DFT results

At the LDA level, orthorhombic ordered Si<sub>0.5</sub>Ge<sub>0.5</sub> in Pmma (remark: without LO-TO splitting) shows a top optical phonon of 484 cm-1. When Si0.5Ge0.5 (diamond-type random alloy, Fd-3m) is measured, the highest zone-centre phonon is 490 cm⁻¹ (film, 300 K, Raman scattering). At the PET-OMAD-S (machine-learned potential) level, a sheet of Ca2CuO2Br2 (+1.6% biaxial strain in its plane) (remark: without LO-TO splitting) shows a top optical phonon of 568 cm-1. According to PBEsol, zinc-blende BeS in F-43m (remark: without LO-TO splitting) has a top optical phonon of 578 cm-1. According to PBEsol, hcp Au in P63/mmc (remark: without LO-TO splitting) has a top optical phonon of 146 cm-1. According to PBEsol, O3-NaRhO2 in R-3m (-0.75% biaxial strain in the (0001) plane) (remark: without LO-TO splitting) has a top optical phonon of 523 cm-1. According to PET-OMat-S (machine-learned potential), tetragonal Li<sub>2</sub>CdSrH<sub>6</sub> in P4/mmm (remark: without LO-TO splitting) has a top optical phonon of 1513 cm-1. At the LDA level, cubic TiSi<sub>3</sub>Ge<sub>4</sub> in P-43m (remark: without LO-TO splitting) shows a top optical phonon of 371 cm-1. According to PET-MAD-S 1.6 (machine-learned potential), C54 niobium disilicide in Fddd (remark: without LO-TO splitting) has a top optical phonon of 411 cm-1.